First-principles data

413 MAX phase AlTi4N3 by r²SCAN => mean atomic volume 11.2 Å^3/atom [experiment: volume = 11.33 Å³/atom (diffraction)]
LaPd6Cu6 in Immm by r2SCAN, for the best-conducting or the mean polarisation (remark: above a zero of ε1 at 2.31 eV that is too damped to count) => lowest plasmon energy for the most conductive or the average polarisation 7.96 eV
Fe5Ir3 in P4/mmm, #123 by r²SCAN => calculated electronic band gap 0.00 eV
Pd8GaGe2 in Immm, #71 by r²SCAN => G 51 GPa, Young's modulus 138 GPa
ordered Rb0.25Na0.75Hg in Pmma, #51 by r²SCAN => volumetric mass density 6.64 g/cm3, energy above the convex hull of competing phases 22 meV per atom, cohesion energy 0.97 eV atom⁻¹, Fermi-level density of states 0.35 per eV per atom
GaAlAsP in R3m by HSE06 => calculated electronic band gap 1.94 eV
wurtzite AlN by PBEsol, with the gap widened to HSE06's => high-frequency dielectric constant with the band gap corrected to the HSE06 value 4.0, static permittivity εs (HSE06-corrected band gap) 7.9
B2 TbSb by r²SCAN => volumetric mass density 8.49 g/cm3, energy above the convex hull of competing phases 441 meV per atom, Fermi-level density of states 0.53 per eV per atom
ZrCo4B4 in P42/n, #86 by Meep, on r2SCAN => polarization extinction ratio (PER) of the wire grid at 365 nm 26.8 dB, wire-grid transmittance T at λ = 365 nm 65 %
SrHfSiO5 in C2/c, #15 by r2SCAN+rVV10 => net magnetic moment μ 0.00 μB/atom
LaPd4Te2 in P42/mnm, #136 by r²SCAN => intraband plasma energy at the r2SCAN level 2.48 eV, r2SCAN resistivity of a square wire of width 8 nm at room temperature 53.6 uOhm cm, r2SCAN electron-phonon resistivity at 77 K in the Ziman approximation 20.04 uOhm cm, Drude scattering time τ at room temperature 8.37 fs, temperature coefficient of the phonon-limited resistivity at room temperature in r2SCAN 0.344 % per K, ρ_max/ρ_min over crystal directions in r2SCAN 4.67
Hf2TiO6 in C2/c, #15, (3 1 -1) surface plane by r²SCAN => surface formation energy 1.16 J/m^2
Nd3GaTe2 in C2/m, #12 by HSE06 => ΔEf -1.38 eV atom⁻¹
Mo9NiSi6 in I-42m, #121 by r2SCAN+rVV10 => net magnetic moment μ 0.00 μB/atom
ordered ZnSnSb0.5P1.5 in C2, #5 by r2SCAN's bands fitted to HSE06's (with spin-orbit coupling) => energy gap Eg of the band structure used, at the HSE06+SOC level 1.00 eV
HfS3 in P21/m by r2SCAN+rVV10 => largest eigenvalue of κ_lat (r2SCAN, phonon BTE, T = 300 K) 24.34 W m-1 K-1, increase in lattice thermal conductivity on isotopic purification at room temperature (dispersion-corrected r2SCAN) 0.85 %
LiTaTeO6 in R3, #146 by r²SCAN => mean atomic volume 11.3 Å^3/atom
Ta8Ir in I4/mmm by r2SCAN+rVV10 => bulk elastic modulus 227 GPa
AgGeSiP3 in Cm, #8 by r²SCAN => λ (r2SCAN, 0.1 holes/atom) 0.11, r2SCAN logarithmically averaged phonon energy ħω_log at a doping of 0.1 holes per atom 15.8 meV, anisotropic Tc at a doping of 0.1 holes per atom (r2SCAN) 0.0 K, r2SCAN Tc for p-type doping of 0.1 holes per atom 0.0 K
wurtzite-stannite Cu2CdGeS4 by r²SCAN => volumetric mass density 4.62 g/cm3, energy above the convex hull of competing phases -3 meV per atom, cohesion energy 3.58 eV atom⁻¹ [experiment: density = 4.6 g/cm³ (orthorhombic, calculated from X-ray cell)]
ThSbTe in P4/nmm, #129 by r2SCAN, calibrated => antimony-121 chemical isomer shift -0.62 mm/s
La2Ni2Te in P-6m2 by r2SCAN+rVV10 => bulk elastic modulus 73 GPa
La3HgO in Imma, #74, (0 1 1) surface plane by r²SCAN => surface formation energy 0.96 J/m^2
B2O3-II, temperature: 300, grain: 20 by Boltzmann equation in PET-MAD, on a structure that the potential relaxed and DFT didn't => direction-averaged κL for 20 nm grains at room temperature from the phonon BTE with an MLIP 20.44 W m-1 K-1